* Bi4Mn3ScO12 (bismuth manganese scandium oxide) in C2, #5: HSE06 (remark: the magnetic order is undecided) total magnetic moment per atom 0.60 μ_B/atom
* chalcopyrite SnCdAs2: r2SCAN enthalpy of formation -0.20 eV atom⁻¹; vs lab value: formation enthalpy = -0.157 eV/atom
* Zr5Co4Ni intermetallic in P4/mmm, #123: PBEsol+DMFT at 600 K with a fixed double counting, paramagnetic DMFT bandgap Eg in the PM phase 0.0 eV, m*/m_band (DMFT) 1.64, Sommerfeld parameter γ per f.u. in dynamical mean-field theory (DMFT) 40.2 mJ/(mol K²), maximum root-mean-square z component of the instantaneous local moment in DMFT 1.52 μ_B, largest screened local moment along one axis from paramagnetic DMFT 0.53 μ_B
* RbK2CO3F in C2, #5: r2SCAN shear modulus of elasticity 14 GPa, modulus of elasticity in tension 37 GPa
* Nd2(CN2)3 in R-3c: r2SCAN volume 18.3 Å³ per atom
* MgAl2S4 in R-3m: r²SCAN+rVV10 shear modulus of elasticity 24 GPa, modulus of elasticity in tension 60 GPa
* Th2NiC (thorium nickel carbide) in Cmcm, #63: r2SCAN enthalpy of formation -0.43 eV atom⁻¹
* RhCu8 intermetallic in I4/mmm, #139: the RPA on the bulk modulus (on r²SCAN's orbitals) random phase approximation (RPA) bulk modulus B 153 GPa
* Y4Al2O9 (yttrium aluminum oxide) in P21/c, #14, compare: mixture: RPBE RPBE equilibrium volume 14.21 Å³ per atom, RPBE formation energy -3.228 eV atom⁻¹; vs lab value: volume = 13.60 Å³/atom (293 K, diffraction)
* Rh3In2Sn2 intermetallic in C2/m, #12: r2SCAN theoretical density 9.21 g/cm^3, decomposition energy (negative if stable) 121 meV atom⁻¹, E_coh 4.31 eV atom⁻¹, D(EF) 0.57 per eV per atom
* HoCd4 intermetallic in Imma, #74, (121) surface plane: r2SCAN work function Φ 3.79 eV
* Ca2MgO3 (calcium magnesium oxide) in P-3m1, #164: r2SCAN theoretical density 3.45 g/cm^3, decomposition energy (negative if stable) 80 meV atom⁻¹, E_coh 5.46 eV atom⁻¹